According to r²SCAN, SrTh2PN5 in I4/mcm has a volume of 14.2 Å³ per atom.

According to HSE, TlLuF4 in Pnma, No. 62 has a volume of 15.4 Å³ per atom.

According to r²SCAN+rVV10, rhodium oxyhydroxide (RhO(OH)) in Fdd2, No. 43 has a volume of 8.1 Å³ per atom.

According to r²SCAN, CaPbEu2Se4 in Pmmm, No. 47 has a volume of 28.5 Å³ per atom.

At the r²SCAN level, Cs2TlGdO4 in P21, No. 4 shows a volume of 23.0 Å³ per atom.

At the r²SCAN+rVV10 level, NaAgC2 in P4/mmm, No. 123 shows a volume of 17.9 Å³ per atom.

At the r²SCAN level, RbInS2 in I-4m2, No. 119 shows a volume of 27.6 Å³ per atom. Experiment gives RbInS2 (C2/c) a volume of 29.33 Å³/atom (diffraction).

According to r²SCAN, CsYCdSe3 in Cmcm has a volume of 32.1 Å³ per atom. In the lab, it shows a volume of 30.91 Å³/atom (153 K, diffraction).

At the r²SCAN+U level, Fe7O12 in R-3 shows a volume of 10.0 Å³ per atom.

At the r²SCAN level, NaCoSnO4 in P3, No. 143 shows a volume of 10.5 Å³ per atom.

At the GGA-PBE level, W3Mo2Re2C7 in C2, No. 5 shows a volume of 10.3 Å³ per atom.

According to r²SCAN+rVV10, IrSbP in P21, No. 4 has a volume of 18.4 Å³ per atom.

At the r²SCAN level, Na2Au2In in P4/mbm shows a volume of 22.9 Å³ per atom.

According to GGA-PBE, RbNdTe4 in P4/nbm, No. 125 has a volume of 37.8 Å³ per atom. Experiment gives it a volume of 36.10 Å³/atom (diffraction).

At the r²SCAN+rVV10 level, Ba2AuAs in R-3m, No. 166 (ISPIN = 1) shows a volume of 36.9 Å³ per atom.

At the r²SCAN level, cubic potassium perchlorate shows a volume of 17.3 Å³ per atom. As measured, KClO4 (F-43m) has a volume of 17.37 Å³/atom (diffraction).

At the r²SCAN level, TaOsSi in F-43m, No. 216 shows a volume of 17.4 Å³ per atom.

At the r²SCAN level, LaPt3 in Pm-3m shows a volume of 18.7 Å³ per atom. Experimentally, it has a volume of 16.91 Å³/atom (diffraction).

According to r²SCAN+rVV10, BaAgBi in P63/mmc, No. 194 has a volume of 32.7 Å³ per atom. As measured, it has a volume of 32.17 Å³/atom (293 K, diffraction).

At the r²SCAN level, vacancy-ordered double perovskite rubidium hexabromopalladate shows a volume of 32.1 Å³ per atom. As measured, Rb2PdBr6 (Fm-3m) has a volume of 27.94 Å³/atom (diffraction).

According to r²SCAN, Chevrel LiMo6S8 has a volume of 18.2 Å³ per atom.

According to r²SCAN, Cs5Au3Sn2 in P-4, No. 81 has a volume of 48.5 Å³ per atom.

According to r²SCAN, MgAs4 in P41212, No. 92 has a volume of 23.5 Å³ per atom. When it is measured, the volume is 22.91 Å³/atom (diffraction).

According to r²SCAN+rVV10, LuCoGaH2 in P-6m2, No. 187 has a volume of 11.2 Å³ per atom.

At the r²SCAN level, Ni6Zn2B in P-3m1, No. 164 shows a volume of 10.7 Å³ per atom.

According to r²SCAN+U, VReCl6 in Pnnm, No. 58 has a volume of 27.4 Å³ per atom.

According to r²SCAN, Mn2Co4GaP in I41/amd, No. 141 has a volume of 11.1 Å³ per atom.

According to r²SCAN, TlBaLaCuO5 in P4mm, No. 99 has a volume of 14.8 Å³ per atom.

At the GGA-PBE level, slaked lime (Ca(OH)2) in P-3m1, No. 164 shows a volume of 11.4 Å³ per atom. In experiments on Ca(OH)2 (P-3m1), the volume is 10.96 Å³/atom (diffraction).

According to r²SCAN, zirconium diphosphide (ZrP2) in Pnma, No. 62 has a volume of 16.8 Å³ per atom. When ZrP2 (Pnma) is measured, the volume is 16.69 Å³/atom (diffraction).

According to r²SCAN+D4, N3S4Cl in P21/m, No. 11 has a volume of 20.6 Å³ per atom.

At the GGA-PBE level, VBO3 in P-1 shows a volume of 8.1 Å³ per atom. Experimentally, VBO3 (R-3c) has a volume of 8.64 Å³/atom (diffraction).